Simulation summary

- Mo3HfS8 (P-6m2): r2SCAN+D3(BJ) theoretical density 5.321 g/cm^3, mean nearest-neighbor separation 2.436 Å, lattice constant a 3.256 Å, cell length c 24.57 Å, average nearest-neighbor distance at the 6-coordinate Hf site 2.481 Å
- KRbInNaCl6 (F-43m): DFT-r2SCAN theoretical density 2.811 g/cm^3, mean nearest-neighbor separation 2.762 Å, lattice constant a 10.39 Å, average nearest-neighbor distance at the 6-coordinate Na site 2.685 Å
- BaCdF2Cl2 (R-3m): DFT-PBE theoretical density 4.199 g/cm^3, mean nearest-neighbor separation 2.713 Å, lattice constant a 4.247 Å, cell length c 27.24 Å, average nearest-neighbor distance at the 6-coordinate Cd site 2.537 Å
- ZrSb2 (Fddd): DFT-PBE theoretical density 7.880 g/cm^3, mean nearest-neighbor separation 3.103 Å, lattice constant a 5.627 Å, cell length b 9.392 Å, cell length c 10.68 Å, average nearest-neighbor distance at the 10-coordinate Sb site 3.163 Å
- HfCoNiSi2 (P42/mmc): DFT-PBEsol theoretical density 8.933 g/cm^3, mean nearest-neighbor separation 2.356 Å, lattice constant a 3.691 Å, cell length c 9.612 Å
- ordered Ga0.5Al0.5Sb (R3m): DFT-PBE theoretical density 4.696 g/cm^3, mean nearest-neighbor separation 2.692 Å, lattice constant a 4.399 Å, cell length c 21.54 Å, average nearest-neighbor distance at the 4-coordinate Sb site 2.693 Å
- Cd3HgTe4 (P-43m), -1% biaxial strain in the (001) plane: DFT (LDA) theoretical density 6.585 g/cm^3, mean nearest-neighbor separation 2.777 Å, minimum first-shell coordination distance d_min of Te 2.775 Å, longest Te–X distance (X = first-shell neighbor) 2.790 Å, strain perpendicular to the (001) plane 1.386 %
- Co5Cu3 (P-6m2): DFT-PBE theoretical density 8.940 g/cm^3, mean nearest-neighbor separation 2.478 Å, lattice constant a 2.510 Å, cell length c 16.52 Å, average nearest-neighbor distance at the 12-coordinate Cu site 2.545 Å
- Cd8S4Se3Te (P3m1): DFT-r2SCAN theoretical density 5.187 g/cm^3, mean nearest-neighbor separation 2.596 Å, lattice constant a 4.285 Å, cell length c 28.02 Å, average nearest-neighbor distance at the 4-coordinate Cd site 2.628 Å
- ordered CdS0.5Se0.5 (P3m1), P3m1 ordered phase, 17% dissimilar pairs: DFT-PBEsol theoretical density 5.306 g/cm^3, mean nearest-neighbor separation 2.561 Å, lattice constant a 4.205 Å, cell length c 20.59 Å
- HgTe (P6_422): DFT-PBEsol theoretical density 8.860 g/cm^3, mean nearest-neighbor separation 2.848 Å, lattice constant a 4.572 Å, cell length c 10.20 Å, average nearest-neighbor distance at the 4-coordinate Hg site 2.848 Å; vs expt.: HgTe (F-43m): density 8.08 g/cm³ (single crystal, 298 K)
- TaSi3C3Sn (R3m): rev-vdW-DF2 theoretical density 6.520 g/cm^3, mean nearest-neighbor separation 2.021 Å, lattice constant a 3.092 Å, cell length c 38.76 Å, average first-shell bond length around the Ta site 2.664 Å
- rutile MoO2 (P4_2/mnm): DFT-PBEsol theoretical density 6.315 g/cm^3, mean nearest-neighbor separation 1.991 Å, lattice constant a 4.618 Å, cell length c 3.156 Å, average nearest-neighbor distance at the 6-coordinate Mo site 2.016 Å; vs expt.: a = 4.847, c = 2.814 Å (diffraction); MoO2 (monoclinic (distorted rutile), P21/c): density 6.5 g/cm³
- AlB3As4 (P-43m), -3% (001) biaxial strain: DFT-PBEsol theoretical density 4.889 g/cm^3, mean nearest-neighbor separation 2.124 Å, minimum first-shell coordination distance d_min of Al 2.297 Å, longest Al–X distance (X = first-shell neighbor) 2.297 Å, strain perpendicular to the (001) plane 2.071 %
- HfTaNb2N4 (P3m1), P3m1 order with 10% unlike pairs: DFT-PBE theoretical density 11.37 g/cm^3, mean nearest-neighbor separation 2.216 Å, lattice constant a 3.018 Å, cell length c 22.26 Å
- V4C3Si (P63/mmc): DFT-PBEsol theoretical density 5.617 g/cm^3, mean nearest-neighbor separation 2.088 Å, lattice constant a 2.905 Å, cell length c 21.67 Å, average first-shell bond length around the V site 2.040 Å
- V6GaSi (Pm-3), +1.5% biaxial strain in the (001) plane: DFT-PBE theoretical density 6.148 g/cm^3, mean nearest-neighbor separation 2.402 Å, minimum first-shell coordination distance d_min of Ga 2.660 Å, longest Ga–X distance (X = first-shell neighbor) 2.700 Å, strain perpendicular to the (001) plane -1.574 %
- Ba2AsSbS6 (Fm-3m): DFT (LDA) theoretical density 4.667 g/cm^3, mean nearest-neighbor separation 2.625 Å, lattice constant a 9.812 Å, average nearest-neighbor distance at the 6-coordinate As site 2.402 Å
- ordered Sn0.75Ge0.25Se (Cm): rev-vdW-DF2 theoretical density 5.698 g/cm^3, mean nearest-neighbor separation 2.754 Å, lattice constant a 7.392 Å, cell length b 7.348 Å, cell length c 8.111 Å, β angle of the conventional unit cell 99.87 °
- MnPtP (P-62m): DFT-PBE theoretical density 10.86 g/cm^3, mean nearest-neighbor separation 2.375 Å, lattice constant a 6.320 Å, cell length c 3.728 Å, average nearest-neighbor distance at the 4-coordinate Pt site 2.431 Å
- NaY2CuS4 (Cmcm): DFT-PBEsol theoretical density 3.900 g/cm^3, mean nearest-neighbor separation 2.530 Å, lattice constant a 3.854 Å, cell length b 12.88 Å, cell length c 13.47 Å, average nearest-neighbor distance at the 6-coordinate Na site 2.997 Å
- 1T-PtTe2: r2SCAN+rVV10 theoretical density 9.945 g/cm^3, mean nearest-neighbor separation 2.704 Å, lattice constant a 4.046 Å, cell length c 5.302 Å, average nearest-neighbor distance at the 3-coordinate Te site 2.704 Å; vs expt.: density 10.16 g/cm³ (moncheite), a = 4.023, c = 5.22 Å (CdI2 type, single crystal)
- TaSi2CGe2 (P3m1): DFT-PBE theoretical density 6.405 g/cm^3, mean nearest-neighbor separation 2.202 Å, lattice constant a 3.152 Å, cell length c 11.88 Å, average first-shell bond length around the Ta site 2.305 Å
- ordered HfS0.25Se1.25Te0.5 (Pm): PBE+D3(BJ) theoretical density 7.717 g/cm^3, mean nearest-neighbor separation 2.674 Å, lattice constant a 6.323 Å, cell length b 3.655 Å, cell length c 13.00 Å, β angle of the conventional unit cell 90.05 °